Ba3Cr2O8 (space group C2), element: Cr by PBEsol+U+V → average Hubbard interaction ⟨U⟩ by the linear-response (LR) method 6.96 eV, average metal–ligand intersite Hubbard V from linear response 2.25 eV, d character of the VBM (PBEsol+U+V) 30 %
FrCsSe2 (space group R3m) by r²SCAN → average volume per atom 49 Å3/atom
Sr2Ca3N6 (space group C2/m) by r²SCAN → density 3.15 g cm⁻³, energy relative to competing phases 87 meV per atom, atomisation energy per atom 4.19 eV per atom, N(E_F) 0.33 per eV per atom
BaB2S2O10 (space group P3221) by an optimally tuned hybrid (PBE-based) → tuned short-range Hartree–Fock exchange fraction 36.6 %, mean-square spread of the Wannier orbital chosen for optimal tuning 1.51 Å²
TlCr5Se8 (space group C2/m) by r²SCAN → ΔH_f -0.8 eV per atom
orthorhombic SrIrO3 by PBE → density 8.65 g cm⁻³, energy relative to competing phases 48 meV per atom, atomisation energy per atom 5.24 eV per atom, N(E_F) 0.76 per eV per atom
TiMnCu (space group P4/nmm) by r²SCAN → ΔH_f -0.1 eV per atom
CaMg4ZnP4 (space group P3m1) by an optimally tuned hybrid (PBE-based, with a spin-orbit correction) → calculated difference between the minimum direct gap and the fundamental gap with the optimally tuned hybrid functional 0.42 eV
UOTe (space group P4/nmm) by PBE → calculated band gap 0.0 eV; vs expt.: band gap = 0 eV (a metal, no gap)
Cs2PdBr5 (space group Cmcm) by r²SCAN+rVV10 → density 4.41 g cm⁻³, energy relative to competing phases 35 meV per atom, atomisation energy per atom 2.92 eV per atom, N(E_F) 0.32 per eV per atom
RbCd4Tl (space group Cmcm) by r²SCAN → ΔH_f -0.1 eV per atom
Zr4Mn5Co7Ir4 (space group I-4) by r²SCAN → density 10.34 g cm⁻³, atomisation energy per atom 5.43 eV per atom, N(E_F) 0.28 per eV per atom
NaUN2 (space group I41/amd) by PBE → average volume per atom 15 Å3/atom
MgZnTe2 (space group I-42d) by DD-RSH-CAM with spin-orbit coupling → calculated band gap 3.1 eV
BaHfV2O8 (space group C2/m) by r²SCAN → average volume per atom 16 Å3/atom
Gd2CuO2N (space group Immm) by r²SCAN+rVV10 → highest magnetic moment on any atom 6.80 μB, net magnetization 0.00 T, energy advantage of parallel spin alignment over the best alternative arrangement -7 meV per magnetic atom
rock-salt LuBi (space group Fm-3m) by r²SCAN → K_0 61 GPa
FeTiF7 (space group Imma) by a test of r²SCAN+U's magnetic order (no splitting calculated) → HSE06 mean altermagnetic band splitting 0.000 eV
BaAlF5 (space group P21/m) by r²SCAN → density 4.39 g cm⁻³, energy relative to competing phases 31 meV per atom, atomisation energy per atom 5.47 eV per atom; vs expt.: BaAlF5 (α, orthorhombic, P212121): density = 4.53 g/cm³ (powder)
CuSnF8 (space group C2/m) by optB86b-vdW → average volume per atom 13 Å3/atom
Li3CoNiGa3 (space group R3m) by r²SCAN → average volume per atom 12 Å3/atom
FeB2O4 (space group P21/c) by r²SCAN+U → highest magnetic moment on any atom 3.48 μB, net magnetization 0.00 T, energy advantage of parallel spin alignment over the best alternative arrangement -3 meV per magnetic atom
CeNiGa2 (space group Cmmm) by r²SCAN → magnetization M 0.0 Bohr magnetons per atom
Cs2MnP2 (space group Ibam) by r²SCAN → density 3.75 g cm⁻³, energy relative to competing phases 107 meV per atom, atomisation energy per atom 2.78 eV per atom, N(E_F) 0.26 per eV per atom
RbBr3 (space group I4/mcm) by r²SCAN+rVV10 → calculated band gap 2.2 eV
Tl2MnSnSe4 (space group I-42m) by r²SCAN+rVV10 → average volume per atom 27 Å3/atom
Y2NiRuO6 (space group P21/c) by r²SCAN+U → density 6.37 g cm⁻³, energy relative to competing phases 12 meV per atom
KAg2F2 (space group R-3m) by r²SCAN → average volume per atom 16 Å3/atom
RbEuGdF6 (space group P-6) by PBE → highest magnetic moment on any atom 6.70 μB, net magnetization 0.00 T, energy advantage of parallel spin alignment over the best alternative arrangement -6 meV per magnetic atom
BeTiO3 (space group R-3c) by PBE → average volume per atom 9 Å3/atom
LiSrSeF (space group P4/nmm) by HSEsol → calculated band gap 4.0 eV
ZnSi3C2N2 (space group P-4m2) by r²SCAN → average volume per atom 10 Å3/atom